{"compound": "spinel Sn3N4", "method": "vdW-DF2", "lattice constant a [Å]": 9.347, "expt.": "a = 9.014 Å (powder X-ray diffraction)"}
{"compound": "baryte (BaSO4)", "method": "vdW-DF-cx", "calculated least direct gap [eV]": 6.36}
{"compound": "pyrochlore Y2Ti2O7", "method": "r2SCANh", "lattice constant a [Å]": 10.070, "expt.": "a = 10.093 Å (pyrochlore, 273 K, regression of lattice parameter data, value at 0 C)"}
{"compound": "theta-CuAl2", "space_group": "I4/mcm, no. 140", "method": "r2SCAN+rVV10", "bulk modulus [GPa]": 117, "expt.": "bulk modulus 117 GPa (powder, equation of state fit)"}
{"compound": "tetragonal Na3SbS4", "space_group": "P-42_1c, no. 114", "method": "optB86b-vdW", "formation energy [eV/atom]": -0.83}
{"compound": "willemite-type Zn2GeO4", "method": "revPBE", "calculated band gap [eV]": 1.99, "expt.": "band gap 4.68 eV"}
{"compound": "Na2Ti3O7", "space_group": "P21/m", "method": "PBE0", "highest phonon at Γ with LO-TO splitting [cm⁻¹]": 982}
{"compound": "delafossite CuGaO2", "space_group": "R-3m", "method": "revPBE", "remark": "the highest of several in any direction", "LO phonon at Γ [cm⁻¹]": 689}
{"compound": "tetragonal U3Si", "method": "rVV10", "lattice constant a [Å]": 6.111, "lattice constant c [Å]": 8.701, "expt.": "a = 6.029, c = 8.687 Å (D0c type)"}
{"compound": "orthorhombic LaInO3", "method": "PBE", "lattice constant a [Å]": 6.006, "lattice constant b [Å]": 8.340, "lattice constant c [Å]": 5.768, "expt.": "a = 5.94, b = 8.216, c = 5.723 Å (295 K, diffraction, on the paper's own axes)"}
{"compound": "Ba3MgSb2O9", "space_group": "P6_3/mmc, no. 194", "method": "PBE", "lattice constant a [Å]": 5.913, "lattice constant c [Å]": 14.639, "expt.": "a = 5.844, c = 14.409 Å (diffraction)"}
{"compound": "LiN3", "space_group": "C2/m, no. 12", "method": "r2SCAN, Reuss's bound at 300 K", "bulk modulus [GPa]": 27, "expt.": "bulk modulus 19.1 GPa (equation of state)"}